First-principles data

Sn₃Si₂ [I4₁/amd, tetragonal] was studied in HISS (remark: without LO-TO splitting), where its highest phonon wavenumber at q = 0 (without LO–TO splitting) equals 415 cm-1. Within r2SCAN, Sc2NbB6 [P6/mmm] is found to have a theoretical bandgap energy of 0.0 eV. WNi4 [I4/m] (+1.2% uniaxial strain along [110]) was studied in PET-OMAD-S (machine-learned potential) (remark: without LO-TO splitting), where its highest phonon wavenumber at q = 0 (without LO–TO splitting) equals 257 cm-1. Within PBEsol, La2ZrScGe2 [Immm] (remark: without LO-TO splitting) is found to have a highest phonon wavenumber at q = 0 (without LO–TO splitting) of 239 cm-1. Within PBEsol, ScLi₂RbSb₂ [P-3m1, trigonal] is found to have a C13 of 11.83 GPa, a C33 of 41.15 GPa, a C44 of 14.99 GPa, a ν (Hill average) of 0.221, an isotropic aggregate VP of 3.701 km s⁻¹ and a vt (polycrystal) of 2.215 km s⁻¹. AlGaB₂N₄ [Amm2, orthorhombic] (-1.5% biaxial strain in the (001) plane) was studied in r2SCAN (remark: without LO-TO splitting), where its highest phonon wavenumber at q = 0 (without LO–TO splitting) equals 972 cm-1. Within PBEsol, Mg₂SrH₆ [P-31m, trigonal] (-0.75% biaxial strain in the (11-20) plane) is found to have a cell volume per atom of 13 Å³ per atom. HfBa₂OS₃ [Immm, orthorhombic] was studied in MS-PBEl, where its hole effective mass mh* harmonically averaged over directions equals 0.688 m_0. orthorhombic Sb₂Se₃ [Pnma, orthorhombic] (-2% uniaxial strain along [001]) was studied in HSE06+D3, where its cell volume per atom equals 27 Å³ per atom. As measured, unstrained Sb2Se3 (Pnma) has a volume of 27.09 Å³/atom (diffraction). PbCdGeO₄ [Pmc2₁, orthorhombic] (+1.6% biaxial strain in the (100) plane, other dimensions held) was studied in AM05, where its density of electronic states g(E) within roughly 0.4 eV on either side of the Fermi level equals 0.134 states/eV per atom. Within r2SCAN, K₄RbCsTe₂H₂ [I4/mmm, tetragonal] (-1.5% uniaxial strain along [110]) is found to have a cell volume per atom of 33 Å³ per atom. Within PBEsol, La₂H₂Te₂SeS [Pm, monoclinic] is found to have a maximum zone-centre vibrational frequency of the computational cell of 2213 cm-1. Within rVV10, Ga₂ZnS₄ [C2/m, monoclinic] is found to have a ΔHf of -0.8 eV/atom. Within MS0, CuCaAs [P6₃/mmc, hexagonal] is found to have a cell volume per atom of 20 Å³ per atom. Within HISS, NbNi3 [Pm-3n] is found to have a cell volume per atom of 12 Å³ per atom. In the lab, NbNi3 (Pmmn) shows a volume of 12.44 Å³/atom (diffraction). Within HSE06+BSE, NbTaSr₂F₁₄ [Pm, monoclinic] (+1.5% biaxial strain in the (001) plane) is found to have a binding energy Eb of the lowest-energy direct exciton of 3.104 eV and a RI at 589 nm (incl. excitons) of 1.625. Within rVV10, Sn₂O₃ [C2/m, monoclinic] (+2% biaxial strain in the (001) plane) is found to have an energy relative to the unstrained structure of 4.338 meV atom⁻¹ and a mean in-plane stress σ∥ (positive = tensile) of 2.088 GPa. Co₂Si [Fm-3m, cubic] (+2% biaxial strain in the (001) plane, other dimensions held) was studied in PET-OMat-S (machine-learned potential) (remark: without LO-TO splitting), where its highest phonon wavenumber at q = 0 (without LO–TO splitting) equals 391 cm-1. Within HSE06, GaTi₂N [R-3m, rhombohedral] (at 20 GPa) is found to have a theoretical bandgap energy of 0.0 eV. Within MS1, AgAuZr₆ [Pm-3, cubic] is found to have a theoretical bandgap energy of 0.0 eV. InAl3Sb2P2 [P3m1] was studied in r2SCAN, where its hole effective mass mh* harmonically averaged over directions equals 0.263 m_0. Ga₄Te₃Se [P3m1, trigonal] (at 4.5 GPa) was studied in r2SCAN+D3(BJ), where its a equals 3.891 Å, its c equals 15.75 Å, its density ρ equals 5.955 g/cc, its mean distance to the closest neighbouring atom equals 2.472 Å, its min. Te–1NN distance equals 2.594 Å and its distance from tellurium to the furthest atom in its first coordination sphere equals 2.598 Å. Within r2SCAN, AlInNa₂Se₂S₂ [C2, monoclinic] is found to have a ΔHf of -1.2 eV/atom. Mo₃Ge [P4/mmm, tetragonal] was studied in PBEsol, where its cell volume per atom equals 15 Å³ per atom. Within r2SCAN, CuBa₂O₄ [I4/mmm, tetragonal] is found to have a density of electronic states g(E) within roughly 0.2 eV on either side of the Fermi level of 0.426 states/eV per atom. Within rSCAN, Pt₂TaScCa [I-4m2, tetragonal] is found to have a cell volume per atom of 22 Å³ per atom. Mg₈SeSTe₆ [Pm, monoclinic] was studied in PBEsol+D3(BJ), where its hole effective mass mh* harmonically averaged over directions equals 0.527 m_0. Within LDA, Ge₂Si [I4₁/amd, tetragonal] (+2% biaxial strain in the (110) plane, other dimensions held) is found to have an energy relative to the unstrained structure of 9.636 meV atom⁻¹ and a mean in-plane stress σ∥ (positive = tensile) of 3.482 GPa. Ga [Cmcm, orthorhombic] was studied in r2SCAN, where its density of electronic states g(E) within roughly 0.2 eV on either side of the Fermi level equals 0.320 states/eV per atom and its mean magnitude of the group velocity on the Fermi surface equals 14.86 10⁵ m/s. Ge₅SSeTe₃ [Cm, monoclinic] (+2% biaxial strain in the (001) plane, other dimensions held) was studied in HSE06, where its mean distance to the closest neighbouring atom equals 2.654 Å, its min. Te–1NN distance equals 2.797 Å and its distance from tellurium to the furthest atom in its first coordination sphere equals 3.380 Å. BiAsSe3 [R3m] (at 1 GPa) was studied in sX-LDA, where its theoretical lowest direct bandgap equals 0.448 eV. Sr₅Se₄Te [Immm, orthorhombic] (+3.6% uniaxial strain along [001]) was studied in r2SCAN0, where its theoretical lowest direct bandgap equals 3.737 eV.